Fe$_2$AsI, 2D slab by HSE06 -> computed energy gap 0.00 eV
Ru$_5$Si$_3$ (Pbam), +1.6% biaxial (001) strain at constant perpendicular cell length by PBEsol (remark: doubtful: the average over energy may be far from the value at the Fermi level itself, and can even change the other way) -> N(E) within ~0.4 eV of E$_F$ 0.757 states/eV per atom
CaHgOS (P63mc), -1.6% biaxial strain in the (0001) plane by PBEsol -> computed energy gap 0.71 eV
NbNaS$_2$ (P6$_3$/mmc) by PBEsol -> lowest q = 0 optical phonon frequency ν$_{opt}$ (minus sign if imaginary) 52.93 cm-1
MoWS$_4$ (P$\bar{6}$m2) by rev-vdW-DF2 -> atomic volume 17.9 Å3/atom
NiNbSi$_4$ (Amm2), at 4 GPa by PBEsol -> N(E) within ~0.2 eV of E$_F$ 0.527 states/eV per atom
Ga$_2$SeS, 2D slab by PBE+D3(BJ) -> CBM effective mass 0.20 m_0
La2ScTa (Pmm2) by LDA -> E$_f$ 0.42 eV atom⁻¹
TiCuO$_2$ (R$\bar{3}$m) by PBEsol -> N(E) within ~0.2 eV of E$_F$ 0.561 states/eV per atom, ⟨v$_F$⟩ 3.044 10⁵ m/s
Ga$_3$As$_2$Sb (P3m1) by PBE -> atomic volume 25.8 Å3/atom
ZrTi3O8 (Pm), +1% uniaxial strain along [100] by PBEsol -> atomic volume 17.6 Å3/atom
NiPd$_2$Co (Cm) by MACE-MPA-0 (machine-learned potential) -> bulk elastic modulus 177 GPa
Ge$_7$C (C2/m) by PET-OMAD-S (machine-learned potential) -> lowest q = 0 optical phonon frequency ν$_{opt}$ (minus sign if imaginary) 46.25 cm-1
Al$_3$GaN$_4$ (P3m1), (0001) in-plane biaxial strain of +1.5% by GW (G₀W₀@PBE) -> computed energy gap 4.70 eV [experimental value: Al0.75Ga0.25N (alloy, wurtzite, P63mc): band gap = 5.25 eV (film, 300 K, deep-UV photoluminescence)]
brookite (TiO$_2$), [010]–[001] shear strain: +1.8% by LDA -> computed energy gap 2.25 eV [experimental value: unstrained TiO2 (brookite, Pbca): band gap = 3.1 eV]
Cs$_4$PCl (P$\bar{6}$m2) by PBE (remark: without LO-TO splitting) -> highest optical phonon frequency at Γ 131 cm-1
InAl3AsBi3 (Cm), -1.2% biaxial strain in the (001) plane by r²SCAN -> longest Al–X distance (X = first-shell neighbor) 2.823 Å, lattice strain Δd/d$_0$ of the (001) planes 0.999 %
Bi$_6$AuGa$_3$In$_2$ (P3m1), in the In$_2$Ga$_3$AuSb$_6$ lattice by PBE -> computed energy gap 0.00 eV
PtIrGeSi (Pmn2$_1$) by AM05 -> N(E) within ~0.2 eV of E$_F$ 0.145 states/eV per atom
SiGe (Imm2) by HSE06@PBE -> computed lowest direct bandgap 1.690 eV
AlScLi$_2$O$_4$ (P$\bar{3}$m1) by revPBE -> harmonic mean of the directional hole effective masses 1.112 m_0
anatase-type SnO2 (I41/amd), +2.4% biaxial strain in the (001) plane, other dimensions held by PBEsol (remark: without LO-TO splitting) -> highest optical phonon frequency at Γ 654 cm-1 [experimental value: unstrained SnO2 (rutile, P42/mnm): highest zone-centre phonon = 782 cm⁻¹ (single crystal, B2g, Raman active)]
YRu2Si2 (I4/mmm) by r²SCAN -> lowest q = 0 optical phonon frequency ν$_{opt}$ (minus sign if imaginary) 140.0 cm-1
NiPd$_2$PtSi$_4$ (Pm), +3% biaxial (001) strain at constant perpendicular cell length by PBEsol (remark: doubtful) -> energy difference ΔE with respect to the unstrained lattice 29.08 meV/atom
NbAsP (Cm), at 4 GPa by PBE (remark: doubtful: the average over energy may be far from the value at the Fermi level itself, and can even change the other way) -> N(E) within ~0.4 eV of E$_F$ 0.146 states/eV per atom
Mo$_2$STe$_3$ (P$\bar{3}$m1) by rev-vdW-DF2 -> atomic volume 23.3 Å3/atom
Zn$_3$PtSe$_3$Te (P4/mmm) by PET-OMat-S (machine-learned potential) -> lowest q = 0 optical phonon frequency ν$_{opt}$ (minus sign if imaginary) -44.49 cm-1
ZrSiC2 (P3m1) by PET-OMat-S+D3(BJ) (machine-learned potential) -> C11 282.0 GPa, C12 97.40 GPa, C13 91.49 GPa, C33 337.4 GPa, C44 -6.80 GPa
Sn$_3$Pb$_4$Se$_7$ (R$\bar{3}$m), +2% biaxial (0001) strain at constant perpendicular cell length by vdW-DF -> energy difference ΔE with respect to the unstrained lattice 7.906 meV/atom, avg. in-plane stress (+ = tension) 1.850 GPa
Ni$_4$PtPd$_2$Fe (P4mm), under uniaxial strain of +2.25% in the [001] direction by MACE-MPA-0 (machine-learned potential) -> atomic volume 13.0 Å3/atom
ZrAl$_2$SrO$_6$ (R32) by rigid-ion Morse (force field) -> atomic volume 10.4 Å3/atom
NiPdGe$_2$ (Pmn2$_1$), +3.6% biaxial (001) strain at constant perpendicular cell length by r²SCAN -> N(E) within ~0.2 eV of E$_F$ 0.305 states/eV per atom